| Crystal | Symmetry | Case | Functional | Remark | Result | experiment |
|---|---|---|---|---|---|---|
| TiCoNiGa | I-4m2 | at 4 GPa | HSE | - | atomic volume 11.9 Å³/atom | - |
| kesterite Ag₂ZnSiSe₄ | - | - | r²SCAN | - | CBM effective mass 0.14 m_0 | - |
| MgSnTeO₆ | P312, #149 | - | PBEsol+D3(BJ)+U | doubtful | hole effective mass (harmonic mean over directions) 3.297 m_0 | - |
| Ti₆CoSe₂ | P6̄2m, #189 | - | mBEEF | - | atomic volume 15.2 Å³/atom | - |
| Mg₂MoO₅ | Cmcm, #63 | - | HSE | - | theoretical electronic band gap 3.24 eV | - |
| NaCd₂ScSe₃S | Cm, #8 | - | r²SCAN | - | lowest ω_opt(Γ) (< 0 if imaginary) 47.43 1/cm; average high-frequency dielectric constant 5.082; long-wavelength index of refraction (isotropic average) 2.254 | - |
| K₂CdSnS₄ | I4̄, #82 | external pressure of 1 GPa | r²SCAN | - | atomic volume 27.6 Å³/atom | - |
| ZrSi2O6 | C2/m | - | GGA-PBEsol | - | formation enthalpy -2.98 eV atom⁻¹ | - |
| CrFe₅Ir₂N₂ | I4/mmm, #139 | - | GGA-PBEsol | doubtful: the cell and its end members may not have kept one structure | mixing energy relative to Cr₃IrN and Fe₃IrN in the Pm3̄m structure -18.30 meV/atom | - |
| TaNb2C3 | P-6m2 | - | SevenNet-l3i5 (machine-learned potential) | without LO-TO splitting | highest Γ-point phonon frequency 736 1/cm | - |
| ordered Ba₀.₅Sr₀.₅LaAu₂Sn₂ | C2/m, #12 | - | HSE | - | density of states N(E) averaged over approximately EF ± 0.4 eV 0.356 states/eV per atom | - |
| Ba3La | I4/mmm | - | GGA-PBEsol | - | volumetric mass density 4.742 g/cm3; average nearest-neighbor distance ⟨dNN⟩ 4.086 Å; a-axis length 5.778 Å; lattice constant c 11.56 Å; average distance from the La site to its 12 nearest neighbors 4.086 Å | - |
| CaY₃ | Pmm2, #25 | - | r²SCAN | - | formation enthalpy 0.10 eV atom⁻¹ | - |
| Al2Si | P-3m1 | - | rVV10 | - | density of states N(E) averaged over approximately EF ± 0.2 eV 0.362 states/eV per atom; ⟨vF⟩ 10.11 10⁵ m/s | - |
| ordered In₀.₂₅Ga₀.₂₅Al₀.₅N | Amm2, #38 | - | GGA-PBEsol | - | isotropic shear modulus μ (Hill approximation) 90.87 GPa; VRH-averaged elastic modulus E 232.9 GPa; Poisson's ratio from the Hill-averaged bulk and shear moduli 0.282; empirically estimated Vickers hardness 13.72 GPa; longitudinal acoustic velocity (polycrystalline average) 7.616 km s⁻¹ | - |
| Al2NP | R3m | -4.5% biaxial strain in the (0001) plane | HSE | - | theoretical electronic band gap 0.00 eV | - |
| Hf₂AlN₃ | Immm, #71 | same cell size and shape as Hf₂ZrN₃ | r²SCAN | - | average nearest-neighbor distance ⟨dNN⟩ 2.205 Å; average distance from the Al site to its 6 nearest neighbors 2.190 Å | - |
| ordered SrBr₀.₅Cl₀.₅I | Cm, #8 | - | rVV10 | - | atomic volume 39.9 Å³/atom | - |
| SnMgSe₂ | P6₃mc, #186 | - | DFT-LDA | - | atomic volume 26.8 Å³/atom | - |
| Mg₄Au₄GaHg₃ | P4̄3m, #215 | - | GGA-PBEsol | - | incompressibility 72 GPa | - |
| AgMnO2 | C2/m | +2% biaxial strain in the (100) plane, other dimensions held | HSE | not the ground state | theoretical electronic band gap 1.82 eV | unstrained AgMnO2 (C2/m): band gap 1.43 eV (powder, indirect optical transition) |
| Hf₃V₂CN₄ | P3m1, #156 | same cell size and shape as Nb₃V₂CN₄ | HLE17 | - | density of states N(E) averaged over approximately EF ± 0.2 eV 0.331 states/eV per atom; spin polarization P close to the Fermi level 12.06 % | - |
| Sn₂PbSi₅ | P4̄2m, #111 | under uniaxial strain of -2.25% in the [001] direction | PBEsol+SOC | - | theoretical electronic band gap 0.00 eV | - |
| Ca₂Mg₂AsSe₂Cl | Imm2, #44 | - | r²SCAN+rVV10 | - | theoretical electronic band gap 2.15 eV | - |